{"formula": "Mg₃RhAl₃Si₂ (magnesium rhodium aluminum silicide)", "sg": "P6̄2m", "case": "(101̄0)-oriented surface, d_slab = 5.8 Å", "xc": "optB88-vdW", "density of states within about 0.2 eV of the Fermi level [states/eV per atom]": 0.495}
{"formula": "MgMoN2", "sg": "P63/mmc", "case": "Ag substituting for Mo, 1 in 8", "xc": "DFT (r2SCAN)", "lattice constant a [Å]": 2.945, "lattice constant c [Å]": 10.52, "mean distance from the doped site to its 6 nearest neighbours [Å]": 2.258, "change in volume per atom [%]": 2.370}
{"formula": "B2 PtSc", "sg": "Pm3̄m", "case": "(1 1 0)-oriented surface, d_slab = 6.9 Å", "xc": "DFT (r2SCAN)", "work function [eV]": 3.73}
{"formula": "Hf-Zr-Al compound HfZr₁₂Al₃", "sg": "P4/mmm", "case": "neutral Al-site vacancy (site 2 of 2), 32-atom cell, μi = μi(pure element)", "xc": "DFT (r2SCAN)", "defect formation energy [eV]": 3.68}
{"formula": "SiP", "sg": "R3m", "xc": "HSE06+D3", "calculated band gap [eV]": 1.07, "measured": "SiP (Cmc21): band gap = 1.71 eV"}
{"formula": "La2Rh4NiAs3", "sg": "C222", "case": "Ru substituting for Rh (site 2 of 3), 1 in 12", "xc": "BEEF-vdW", "remark": "doubtful: it includes the strain energy of another functional's geometry", "substitution energy [eV]": 0.33}
{"formula": "CaPtSi (calcium platinum silicide)", "sg": "P2₁3", "case": "Ga substituting for Si, 1 in every 16 substituted", "xc": "DFT (PBEsol)", "remark": "doubtful", "substitution energy [eV]": 0.54}
{"formula": "In₈N₅As₃", "sg": "P3m1", "case": "neutral In-site vacancy (site 4 of 8), 48-atom cell, μi = μi(pure element)", "xc": "hybrid DFT (HSE06)", "remark": "doubtful: it includes the strain energy of another functional's geometry", "defect formation energy [eV]": 0.15}
{"formula": "Ag-La-Hg-Sn compound Ag₂La₄HgSn", "sg": "Pmmm", "xc": "DFT (r2SCAN)", "density of states within about 0.4 eV of the Fermi level [states/eV per atom]": 0.907}
{"formula": "Sc-Zr-Ru-Fe compound ScZrRuFe", "sg": "F4̄3m", "case": "(1 1 0)-oriented surface, d_slab = 4.5 Å", "xc": "PBEsol+SOC", "work function [eV]": 3.68}
{"formula": "Ru2NiCuAl4", "sg": "Pmmm", "xc": "DFT (PBEsol)", "density of states within about 0.4 eV of the Fermi level [states/eV per atom]": 0.309}
{"formula": "VHf₂S₄Te₂", "case": "2D form", "xc": "r2SCAN+D3(BJ)", "work function [eV]": 5.77}
{"formula": "Sr-La-Rh compound Sr₂LaRh", "sg": "Cm", "case": "neutral Rh-site vacancy, calculated in a cell of 36 atoms", "xc": "DFT (PBEsol)", "remark": "doubtful: it relaxed to a cell whose proportions differ from the given one's by over 8%", "density of states within about 0.4 eV of the Fermi level [states/eV per atom]": 0.916}
{"formula": "BeCd₄S₅ (beryllium cadmium sulfide)", "sg": "I4̄", "xc": "PET-OMAD-S+D3(BJ) (machine-learned potential)", "volume [Å³ per atom]": 21.4}
{"formula": "gamma-MoC", "case": "Mg substituting for Mo, 1 in every 18 substituted", "xc": "r2SCAN+rVV10", "substitution energy [eV]": 3.64}
{"formula": "MgPd6Zn5", "sg": "Cmmm", "xc": "DFT (PBEsol)", "density of states within about 0.4 eV of the Fermi level [states/eV per atom]": 0.250, "shear modulus (Hill average) [GPa]": 59.16, "Young's modulus (Hill average) [GPa]": 157.4, "Poisson's ratio (Hill average)": 0.331, "longitudinal speed of sound in a polycrystal [km/s]": 4.880, "transverse speed of sound in a polycrystal [km/s]": 2.454}
{"formula": "NiSbAs", "sg": "Pmn2₁", "case": "neutral Sb-on-Ni antisite defect, 24-atom cell, μi = μi(pure element)", "xc": "hybrid DFT (HSE06)", "remark": "doubtful: it includes the strain energy of another functional's geometry", "defect formation energy [eV]": 2.27}
{"formula": "Zn₂SiGeP₄", "sg": "I4̄", "case": "neutral P-on-Zn antisite defect (site 1 of 2), calculated in a cell of 40 atoms", "xc": "DFT (r2SCAN)", "mean outward shift of the defect site's first shell of neighbours [Å]": 0.015, "largest shift of a host atom [Å]": 0.131}
{"formula": "CdLiAgSiSe₄", "sg": "I4̄", "xc": "MGGAC", "hole mass (harmonic mean over directions) [m_e]": 1.058, "median energy of the optical transitions [eV]": 6.546}
{"formula": "Ni2InSn2", "sg": "Pmmn", "case": "(100) surface, 6.6 Å film", "xc": "hybrid DFT (HSE06)", "calculated band gap [eV]": 0.00}
{"formula": "TiRhP", "sg": "P31m", "case": "neutral Rh-on-Ti antisite, 27-atom cell, from the pure elements", "xc": "DFT (r2SCAN)", "defect formation energy [eV]": 1.89}
{"formula": "Ge9Si2C", "sg": "P3m1", "case": "neutral Ge vacancy (site 2 of 9), 48-atom cell, from the pure elements", "xc": "DFT (r2SCAN)", "defect formation energy [eV]": 3.11}
{"formula": "Ta3MoGa2C2", "sg": "P3m1", "case": "(11-20) surface, 7.7 Å film", "xc": "DFT (r2SCAN)", "work function [eV]": 3.99}
{"formula": "MoRh4", "sg": "I4/m", "case": "(110) surface, 12.8 Å film", "xc": "DFT (PBEsol)", "calculated band gap [eV]": 0.00}
{"formula": "Mg₂SiO₄", "sg": "Cmc2₁", "case": "Ir substituting for Mg (4-fold site), 1 in every 12 substituted", "xc": "DFT (r2SCAN)", "remark": "doubtful", "substitution energy [eV]": 7.44}
{"formula": "Cd5ZnSTe5", "sg": "Pmm2", "xc": "DFT (r2SCAN)", "lattice constant a [Å]": 4.507, "lattice constant b [Å]": 4.507, "lattice constant c [Å]": 19.08}
{"formula": "MgCr₅S₈ (magnesium chromium sulfide)", "sg": "I4̄m2", "case": "neutral Cr-site vacancy (6-fold site), calculated in a cell of 28 atoms", "xc": "DFT (PBEsol)", "density of states within about 0.4 eV of the Fermi level [states/eV per atom]": 0.321, "spin polarisation near the Fermi level [%]": 95.33, "net spin moment of the cell [μB]": 26, "largest spin moment on one atom [μB]": 2.941}
{"formula": "2H-WS₂", "sg": "P6₃/mmc", "case": "Si substituting for S, 1 in every 16 substituted", "xc": "DD-r2SCANH", "remark": "doubtful: a hybrid seldom loses a moment, so this one has probably kept a false state from its start", "calculated widest gap near the Fermi level [eV]": 0.389, "calculated gap between filled and empty levels [eV]": 0.389, "net spin moment of the cell [μB]": 0.000, "largest spin moment on one atom [μB]": 0.017, "measured": "undoped WS2 (2H, P63/mmc): band gap = 1.35 eV (bulk)"}
{"formula": "MgLaNi₂P₂ (magnesium lanthanum nickel phosphide)", "sg": "P3̄m1", "case": "(112̄0)-oriented surface, d_slab = 7.9 Å", "xc": "DFT (PBEsol)", "surface energy [J/m²]": 1.28}
{"formula": "AcCsSSe", "sg": "R3m", "xc": "MACE-MPA-0 (machine-learned potential)", "remark": "without LO-TO splitting", "top optical phonon [cm⁻¹]": 192}
{"formula": "Ta-Nb-Pd compound TaNb₃Pd₈", "sg": "Immm", "xc": "DFT (r2SCAN)", "density [g/cm³]": 11.43, "mean distance to the nearest neighbour [Å]": 2.742, "lattice constant a [Å]": 4.758, "lattice constant b [Å]": 8.418, "lattice constant c [Å]": 9.512, "mean distance from Ta to its 10 nearest neighbours [Å]": 2.760}
{"formula": "Si₂CSn", "sg": "Fmm2", "case": "(1 0 0)-oriented surface, d_slab = 12.8 Å", "xc": "DFT (PBEsol)", "ionization potential [eV]": 4.81}